DFT results

## GaMg2Li in Fm-3m
r2SCAN results
mean atomic volume: 18.1 A^3/atom
experimental value: volume 17.72 Å³/atom (diffraction)

## wulfenite (lead molybdate)
HSE06 results
mean atomic volume: 15.2 A^3/atom
experimental value: volume 14.88 Å³/atom (diffraction)

## KZn(SO4)Cl in P4/n
PBEsol results
mean atomic volume: 16.9 A^3/atom

## CsGeSbCl6 in R3
r²SCAN+rVV10 results
mean atomic volume: 34.9 A^3/atom

## ScTaTcIr in Pmma
r2SCAN results
mean atomic volume: 16.3 A^3/atom

## V2BeO6 in C222
PBE results
mean atomic volume: 12.4 A^3/atom

## PbBaCl4 in I4_1/amd
r2SCAN results
mean atomic volume: 30.7 A^3/atom

## BiIn2Ni3 in P6/mmm
r2SCAN results
mean atomic volume: 17.6 A^3/atom